Computed values

At the hybrid DFT (HSE06) level, LiLuTe2 in R-3m shows a calculated minimum vertical gap between the valence and conduction bands of 3.17 eV and a mass per unit volume of 6.54 g cm⁻³.
At the HSEsol level, NaSrP in P-62m shows a calculated minimum vertical gap between the valence and conduction bands of 2.00 eV, a mass per unit volume of 3.18 g cm⁻³ and an E_hull (compound itself excluded from the hull) of -75 meV/atom.
At the hybrid DFT (HSE06) level, KPdS2 in P2/m shows a calculated minimum vertical gap between the valence and conduction bands of 2.51 eV.
According to DFT (r2SCAN), BaAg2SiS4 in I-42m has a calculated minimum vertical gap between the valence and conduction bands of 1.99 eV. As measured, it has a smallest direct gap of 2.7 eV (powder, diffuse reflectance).
According to r2SCANh, CsKPtP2 in Cmcm has a calculated minimum vertical gap between the valence and conduction bands of 1.88 eV and a mass per unit volume of 4.99 g cm⁻³.
At the hybrid DFT (HSE06) level, Rb2TeS2 in Imm2 shows a calculated minimum vertical gap between the valence and conduction bands of 1.82 eV.
According to PBE+U, Na2CoF6 in P4_2/mnm has a calculated minimum vertical gap between the valence and conduction bands of 1.90 eV.
At the hybrid DFT (HSE06) level, cubic perovskite CsHgF3 shows a calculated minimum vertical gap between the valence and conduction bands of 4.97 eV.
According to DFT (PBE), RbAu3Se2 in P-3m1 has a calculated minimum vertical gap between the valence and conduction bands of 2.02 eV.
According to hybrid DFT (HSE06), Rb2Ag2SnTe4 in P2/c has a calculated minimum vertical gap between the valence and conduction bands of 1.42 eV.
According to hybrid DFT (HSE06), RbAuBr3 in C2/m has a calculated minimum vertical gap between the valence and conduction bands of 0.87 eV.
At the hybrid DFT (HSE06) level, CsRbNa2O2 in P4mm shows a calculated minimum vertical gap between the valence and conduction bands of 3.63 eV.